First-principles data

- MgSc6HfN8 [C2/m], neutral Sc vacancy (site 1 of 3), 48-atom cell, from the pure elements: PET-OMAD-S+D3(BJ) (machine-learned potential) formation enthalpy 9.36 eV
- monoclinic LaNiO3 [C2/c, No. 15]: DFT-r2SCAN (remark: doubtful) cell volume per atom 11.3 Å³ per atom; vs observed: LaNiO3 (R-3c): volume = 11.25 Å³/atom (diffraction)
- monoclinic Au4Ag2CdSn2 [Cm, No. 8]: DFT-PBEsol (remark: doubtful: the cell and its end members may not have kept one structure) mixing energy relative to Au4Ag2Cd3 and Au4Ag2Sn3 in the C2/m structure 5.560 meV per atom
- TaVGe [Pnma]: AM05 (remark: doubtful: it includes the strain energy of another functional's geometry) heat of formation -0.47 eV atom⁻¹
- monoclinic YPd4Zn8 [C2/m, No. 12], neutral Zn-site vacancy (V_Zn) (site 2 of 4), 26-atom simulation cell: DFT-r2SCAN mean density of states in a window of roughly ±0.4 eV centred on EF 0.416 states/eV per atom
- trigonal Ta2Mo2S5Se3 [P3m1, No. 156]: r2SCAN+D3(BJ) a-axis lattice constant 3.296 Å, cell length c 25.05 Å
- hexagonal Gd2O3 [P-3m1], (11-20) surface, 5.6 Å film: DFT-PBEsol E_vac − E_VBM 3.49 eV
- Ca5S4Se [C2/m]: DFT-PBEsol (remark: doubtful) effective mass of electrons 0.39 m_0
- TaCu [P4/nmm], (001) surface, 15.1 Å film: DFT-r2SCAN mean density of states in a window of roughly ±0.2 eV centred on EF 1.010 states/eV per atom
- triclinic Mg3ZnBi2Sb2N8 [P1, No. 1]: DFT-r2SCAN computed VBM–CBM gap 1.17 eV
- rhombohedral ScIn2CrO6 [R3, No. 146]: DFT-HSE06 computed maximum gap around the Fermi energy 3.528 eV, computed highest occupied to lowest unoccupied eigenvalue gap 3.528 eV, highest spin magnetic moment among all atomic sites 2.630 μB
- tetragonal TiTe4 [P4/mcc, No. 124]: DFT-HSE06 heat of formation -0.49 eV atom⁻¹
- SnGe2 [C2/m], (100) surface, 18.9 Å film, hydrogen-capped: r2SCAN+rVV10 electron affinity 4.14 eV
- JBW-type SiO2, F-for-O substitution (F_O) (site 2 of 4), 1 out of 24: DFT-HSE06 total spin moment ms of the cell 1 μB
- tetragonal SnGe4 [I41/a, No. 88]: rMS-RPBEl (remark: doubtful: it includes the strain energy of another functional's geometry) heat of formation 0.03 eV atom⁻¹
- LaIrAl2 [R3m]: MACE-MPA-0 (machine-learned potential) cell volume per atom 21.9 Å³ per atom
- orthorhombic Y2IrNiAl (100) [Imm2, No. 44], d_slab = 8.3 Å: DFT (LDA) WF 3.14 eV
- CsCl-type PdAl, Ti-for-Al substitution (Ti_Al), 1 out of 16: r2SCAN+D3(BJ)-ATM (remark: doubtful) substitutional energy 0.80 eV
- rhombohedral AuSbO2 [R-3m, No. 166]: SevenNet-0 (machine-learned potential) cell volume per atom 18.0 Å³ per atom
- Hg5Zn2Se7 [P1], Sb substituting for Se (site 2 of 4), 1 in 14: DFT-HSE06 substitutional energy 1.88 eV
- orthorhombic ZrGe3 [Cmcm, No. 63]: PET-OMat-S (machine-learned potential) K0 94 GPa
- orthorhombic Ti3VC3 [Cmcm, No. 63], neutral Ti-site vacancy (v_Ti) (site 2 of 2), 28-atom simulation cell: optB88-vdW (remark: doubtful: the average over energy may be far from the value at the Fermi level itself, and can even change the other way) mean density of states in a window of roughly ±0.4 eV centred on EF 0.549 states/eV per atom
- tetragonal CuAgHgSiS4 [I-4, No. 82]: PET-OMAD-S (machine-learned potential) VRH shear modulus G 22.56 GPa, modulus of elasticity (Hill average) 61.41 GPa, maximum zone-centre phonon frequency ω_max of the modelled cell 494.9 cm⁻¹, mixing energy relative to Ag2HgSiS4 and Cu2HgSiS4 in the I-42m structure 0.986 meV per atom, VRH Poisson's ratio 0.361, longitudinal sound velocity vl (polycrystalline) 4.366 km s⁻¹
- rhombohedral Al4HfZr2C6 [R-3m, No. 166], neutral Zr self-interstitial (Zr_i), 52-atom simulation cell: optB88-vdW mean density of states in a window of roughly ±0.4 eV centred on EF 0.074 states/eV per atom
- hexagonal Zn15In [P-6m2, No. 187], Au-for-Zn substitution (Au_Zn) (site 3 of 5), 1 out of 45: DFT-HSE06 mean density of states in a window of roughly ±0.4 eV centred on EF 0.188 states/eV per atom
- orthorhombic Ca4CuSe5 [Immm, No. 71]: TASK mean density of states in a window of roughly ±0.4 eV centred on EF 0.408 states/eV per atom
- La2AuCu2 [P4/mbm], neutral Au vacancy, 30-atom cell: mBEEF mean density of states in a window of roughly ±0.4 eV centred on EF 0.757 states/eV per atom
- rhombohedral CoPtNi3 (11-20) [R3m, No. 160], d_slab = 5.1 Å: HSEsol (remark: doubtful) WF 4.47 eV
- triclinic Ag5In4 [P-1, No. 2]: DFT-r2SCAN mean density of states in a window of roughly ±0.4 eV centred on EF 0.318 states/eV per atom
- hexagonal NiZn2Al6 [P-62m, No. 189]: DFT-PBEsol cell volume per atom 15.0 Å³ per atom
- monoclinic SnGe4S2Te3 [Cm, No. 8], neutral Te-site vacancy (V_Te) (site 3 of 3), 30-atom simulation cell: HSE12 computed maximum gap around the Fermi energy 0.668 eV, computed highest occupied to lowest unoccupied eigenvalue gap 0.668 eV
- monoclinic CaWO4 [C2/c, No. 15]: HISS computed maximum gap around the Fermi energy 6.702 eV, computed highest occupied to lowest unoccupied eigenvalue gap 6.702 eV